DFT results

Calculations on K₃MoF₆ (potassium hexafluoromolybdate(III)) (#225) with r²SCAN+U (remark: the magnetic order is undecided) yield a net magnetization of 0.30 μB/atom.
Calculations on PbLi₂K₂O₄ (#2) with DFT (r2SCAN) yield a theoretical minimum vertical gap between the valence and conduction bands of 2.04 eV.
Calculations on Ta₃CP (#63) with DFT (r2SCAN) yield a net magnetization of 0.00 μB/atom.
Calculations on CuNaAs₂O₆ (#146) with DFT (r2SCAN) yield a formation energy of -1.30 eV per atom.
With DFT (r2SCAN), we obtain for In₃Ni₂Co (#65) a net magnetization of 0.37 μB/atom.
With r²SCAN+rVV10, we obtain for Tl2Ag2TeS (P21/m) a net magnetization of 0.00 μB/atom.
With DFT (r2SCAN), we obtain for PdScAs (#186) (spin-unpolarized) a formation energy of -1.14 eV per atom.
Calculations on CsGeI₃ (cesium germanium iodide) (#160) with DFT (r2SCAN) yield a formation energy of -0.94 eV per atom.
Calculations on Fe₂Zr₂Ba₂As₄O (#139) with DFT (r2SCAN) yield a net magnetization of 0.00 μB/atom.
Calculations on NiYSi₃ (#65) with DFT (r2SCAN) yield a Si-p PDOS at E_F of 0.087 per eV per atom of any kind.
With DFT (r2SCAN), we obtain for La2Au7Sb3 (R32) a theoretical density of 12.06 g cm⁻³, a formation energy with respect to competing phases of 51 meV/atom, an E_coh per atom of 3.84 eV per atom and a density of states at the Fermi level of 0.28 per eV per atom.
Calculations on Sr₃Br₂F₄ (#139) with hybrid DFT (HSE06) yield a formation energy of -3.52 eV per atom.
With r²SCAN+U, with Eu²⁺ and U = 5 eV, we obtain for EuNaPO₄ (#164) a lowest empty 4f level in r2SCAN+U of 12.4 eV and an uppermost filled 4f level position calculated with r2SCAN + Hubbard U of 2.0 eV.
With DFT (r2SCAN), we obtain for RuMn₃Ca₄Si₄ (#115) a formation energy of -0.54 eV per atom.
With DFT (PBE), we obtain for spinel In₂MnO₄ a max. atomic moment of 3.98 μB, a magnetisation μ_0M of 0.00 T and a min(E_non-FM) − E_FM of -23 meV per magnetic atom.
With DFT (r2SCAN), we obtain for AlMgF₅ (#71) a net magnetization of 0.00 μB/atom.
With r²SCAN+rVV10, we obtain for RhNiAs (#129) a volume per atom of 12.9 Å³ per atom. In the lab, RhNiAs (P4/nmm) shows a volume of 13.05 Å³/atom (diffraction).
With r²SCAN+rVV10, we obtain for Zr₃Mg₇As₄Se₆ (#160) a net magnetization of 0.00 μB/atom.
With hybrid DFT (HSE06), we obtain for monoclinic MnLi₂O₃ a volume per atom of 8.2 Å³ per atom. When MnLi2O3 (C2/m) is measured, the volume is 8.32 Å³/atom (diffraction).
With r²SCAN+D4, we obtain for CdSbO₃ (#146) a theoretical density of 7.00 g cm⁻³ and a formation energy with respect to competing phases of 122 meV/atom.
Calculations on In₂SiF₆ (#225) with hybrid DFT (HSE06) yield a theoretical minimum vertical gap between the valence and conduction bands of 4.69 eV.
Calculations on SrBa₂Cl₆ (#71) with r²SCAN0 yield a formation energy of -2.98 eV per atom.
Calculations on Al₄Au₃ (#139) with DFT (r2SCAN) yield a theoretical density of 9.56 g cm⁻³, a formation energy with respect to competing phases of 73 meV/atom, an E_coh per atom of 3.88 eV per atom and a density of states at the Fermi level of 0.26 per eV per atom.
Calculations on Cs2TlNiO4 (C2/m) with r²SCAN+U yield a volume per atom of 21.2 Å³ per atom.